DFT results

Formula; Space group; Case; experimental value; Method; Result
Ir5 Ru3; Amm2, no. 38; -; -; r2SCAN; "lattice constant a 4.347 Å; lattice constant b 5.456 Å; lattice constant c 9.461 Å"
Ge2 Si1 Sn1; P3m1, no. 156; -; -; PBEsol; "lattice constant a 4.106 Å; lattice constant c 6.801 Å"
Al3 Ga1 Mg2 O8; C2/m, no. 12; -; -; PBE; "lattice constant a 10.00 Å; lattice constant b 5.757 Å; lattice constant c 5.842 Å"
Ag2Ga2TeSe3; Fmm2; Mg substituting for Ga, 1 in 8; -; r2SCAN; "lattice constant a 7.950 Å; lattice constant b 8.274 Å; lattice constant c 12.81 Å; mean distance from the doped site to its 4 nearest neighbours 2.615 Å; change in volume per atom 0.548 %"
C2 Ga1 V1; P3m1, no. 156; -; -; PBEsol; "lattice constant a 3.371 Å; lattice constant c 9.367 Å"
cotunnite-type calcium hydride; -; -; a = 5.995, b = 3.598, c = 6.806 Å (293 K, diffraction, on the paper's own axes); PBEsol; "lattice constant a 5.806 Å; lattice constant b 3.531 Å; lattice constant c 6.683 Å"
B2 Co1 Fe1; Amm2, no. 38; -; -; PBE; "lattice constant a 3.003 Å; lattice constant b 2.883 Å; lattice constant c 7.321 Å; density 7.145 g/cm³; mean distance to the nearest neighbour 1.969 Å; shortest distance between two atoms 1.835 Å"
Cd1 Se2 Te2 Zn3; Cmm2, no. 35; -; -; PBE; "lattice constant a 8.577 Å; lattice constant b 8.617 Å; lattice constant c 6.058 Å; density 5.353 g/cm³; mean distance to the nearest neighbour 2.580 Å; mean distance from Se to its 4 nearest neighbours 2.571 Å"
Al2 As1 P1; P3m1, no. 156; -; -; LDA; "lattice constant a 3.911 Å; lattice constant c 12.86 Å"
Ag1 Ge1 Hf1; I4/mmm, no. 139; -; -; PBEsol; "lattice constant a 3.851 Å; lattice constant c 14.27 Å"
SiSn; R3m; Bi substituting for Sn (next to 4 Sn), 1 in 16; -; PBEsol; "lattice constant a 4.225 Å; lattice constant c 41.93 Å; mean distance from the doped site to its 4 nearest neighbours 2.869 Å; change in volume per atom 0.725 %"
β-titanium trichloride; -; -; a = 6.27, c = 5.82 Å (powder); rev-vdW-DF2; "lattice constant a 6.176 Å; lattice constant c 5.637 Å"